{"compound": "Rh4As4Se3S", "space_group": "R3", "method": "PBEsol", "electron effective mass [electron masses]": 0.42}
{"compound": "Fe2Pt", "space_group": "Fd-3m", "method": "HSE06", "remark": "doubtful", "formation energy [eV per atom]": -0.27}
{"compound": "In2GeTe", "space_group": "I-42d", "method": "HISS", "computed smallest direct gap [eV]": 0.792, "hole mass (harmonic mean over directions) [m_e]": 0.107}
{"compound": "Cu2SnGeAs4", "space_group": "I-4", "method": "HSE06", "density of states within about 0.4 eV of the Fermi level [states/eV per atom]": 0.384, "highest zone-centre vibration of the computed cell [cm⁻¹]": 256.9, "energy of mixing from CuGeAs2 and CuSnAs2 in the I-42d structure [meV/atom]": 1.335}
{"compound": "YScAlN3", "space_group": "P3m1", "method": "N12", "remark": "without LO-TO splitting", "highest zone-center phonon [cm⁻¹]": 656}
{"compound": "MoPd", "space_group": "Pmma", "method": "HISS", "remark": "without LO-TO splitting", "highest zone-center phonon [cm⁻¹]": 234}
{"compound": "CdZn2S2Te", "space_group": "Imm2", "method": "PET-MAD-S 1.6 (machine-learned potential)", "volume [Å³ per atom]": 24.2}
{"compound": "ScHfSn", "space_group": "P4/nmm", "method": "PBEsol", "resistivity times mean free path, ρλ (along c) [10⁻¹⁶ Ω m²]": 51.07}
{"compound": "NbV3Ni4", "space_group": "I4mm", "method": "r2SCAN", "formation energy [eV per atom]": -0.13}
{"compound": "Cs2KZrOH5", "space_group": "I4mm", "system": "-0.5% [100] uniaxial strain", "method": "MACE-MPA-0 (machine-learned potential)", "volume [Å³ per atom]": 21.1}
{"compound": "TiSnTe4", "space_group": "P3m1", "system": "under biaxial strain of +1.5% in the (0001) plane", "method": "rVV10", "volume [Å³ per atom]": 31.5}
{"compound": "Mg3Y3RhSi2", "space_group": "P-62m", "method": "r2SCAN", "density of states within about 0.2 eV of the Fermi level [states/eV per atom]": 0.459}
{"compound": "Na3Cu2AuC6", "space_group": "C2/m", "method": "B3LYP", "computed band gap [eV]": 2.67}
{"compound": "La3YSc4S12", "space_group": "Pm", "method": "PBEsol", "volume [Å³ per atom]": 21.6}
{"compound": "Ti2V2CN3", "space_group": "Imm2", "method": "r2SCAN", "density [g/cm³]": 5.695, "mean distance to the nearest neighbour [Å]": 2.048, "lattice constant a [Å]": 4.165, "lattice constant b [Å]": 4.194, "lattice constant c [Å]": 8.401, "mean distance from the V site to its 6 nearest neighbours [Å]": 2.094}
{"compound": "CdBe5S4Te2", "space_group": "P3m1", "method": "r2SCAN", "hole mass (harmonic mean over directions) [m_e]": 0.362}
{"compound": "Ta7Pt", "space_group": "I4/mmm", "system": "-0.5% [100] uniaxial strain", "method": "EAM (force field)", "remark": "without LO-TO splitting", "highest zone-center phonon [cm⁻¹]": 159}
{"compound": "orthorhombic silicon diselenide", "method": "HSE06+D3(BJ)", "computed band gap [eV]": 2.67, "experimental value": "SiSe2 (phase not stated): band gap = 2.4 eV"}
{"compound": "Pb2TiSiO6", "space_group": "P4/mmm", "method": "PBEsol", "hole mass (harmonic mean over directions) [m_e]": 0.383, "shear modulus (Hill average) [GPa]": 111.5, "Young's modulus (Hill average) [GPa]": 281.4, "Poisson's ratio (Hill average)": 0.263, "longitudinal speed of sound in a polycrystal [km/s]": 6.297}
{"compound": "Nb4N5", "space_group": "I4/m", "system": "-0.75% [100] uniaxial strain", "method": "MACE-MPA-0 (machine-learned potential)", "lowest optical phonon at the zone centre (negative if imaginary) [cm⁻¹]": 84.54}
{"compound": "BaSr2Ca3Mg6", "space_group": "C2/m", "method": "HISS+SOC", "density of states within about 0.4 eV of the Fermi level [states/eV per atom]": 0.731, "energy of mixing from BaCaMg2 and SrCaMg2 in the P4/mmm structure [meV/atom]": 1.947}
{"compound": "CeSH", "space_group": "P63/mmc", "method": "LDA", "density of states within about 0.2 eV of the Fermi level [states/eV per atom]": 2.103, "spin polarisation near the Fermi level [%]": 79.28, "largest spin moment on one atom [μB]": 0.799}
{"compound": "cubic perovskite strontium ferrate(IV)", "space_group": "Pm-3m", "method": "vdW-DF", "computed band gap [eV]": 0.00, "experimental value": "SrFeO3 (Pm-3m): band gap = 0.0 eV (film, ellipsometry)"}
{"compound": "alpha-V2O5", "space_group": "Pmmn", "system": "+1.5% shear strain between [010] and [100]", "method": "HSE06+BSE", "binding energy of the lowest direct exciton [eV]": 1.208, "energy of the lowest bright exciton [eV]": 2.983}